PBEsol run on SrCa2F6 (space group No. 162) finished: enthalpy of formation = -3.87 eV per atom
r2SCAN run on Al3PTe2 (space group I4/mmm) (remark: doubtful: this method may have relaxed the cell to another structure than the given one) finished: enthalpy of formation = -0.25 eV per atom
N12 run on PtRhCu10 (space group No. 12) finished: volume per atom = 12.1 A^3/atom
AM05 run on ZrSc3Mo6Cr2 (space group No. 160) finished: theoretical band gap = 0.00 eV
PBEsol run on CaNi3Al2 (space group No. 191) finished: enthalpy of formation = -0.48 eV per atom
PBEsol run on ScAgZnAl (space group No. 216) finished: ρ(300 K) = 12.5 μΩ·cm
r2SCAN run on Pb3W2N6 (space group No. 139) (remark: without LO-TO splitting) finished: highest optical phonon frequency at Γ = 858 cm⁻¹
MACE-MPA-0 (machine-learned potential) run on trisilver arsenate (Ag3AsO4) (space group No. 161) finished: volume per atom = 15.4 A^3/atom [measured: Ag3AsO4 (P-43n): volume = 14.31 Å³/atom (diffraction)]
r2SCAN+SOC run on TaNb2HfN4 (space group No. 25) finished: volume per atom = 11.1 A^3/atom
rVV10 run on SnWSe2Te2 (space group No. 156) finished: electronic DOS in a window of about ±0.2 eV centered on the Fermi energy = 0.338 states/eV per atom
LDA run on CdHg3Te4 (space group R3m), at 0.5 GPa finished: volume per atom = 33.5 A^3/atom
PBEsol run on tetragonal barium lead oxide (space group No. 140) (remark: doubtful: the gap is so narrow that the bands may be crossed or inverted) finished: theoretical Eg^dir = 0.087 eV
PBEsol run on CoGa2Se4 (space group No. 121) finished: net spin moment = 0.00 μ_B/atom
HSE06+D3 run on α-nitrogen (N), external pressure of 3 GPa finished: theoretical Eg^dir = 9.070 eV [measured: N2 (Pa-3): optical gap = 8.5 eV (film, 6 K, VUV absorption)]
LDA run on Zr4CdGa (space group No. 97), uniaxial [110] strain of +2%, laterally clamped finished: theoretical band gap = 0.00 eV
PET-OMAD-S (machine-learned potential) run on RuRh3Ga4 (space group No. 123) finished: B0 = 192 GPa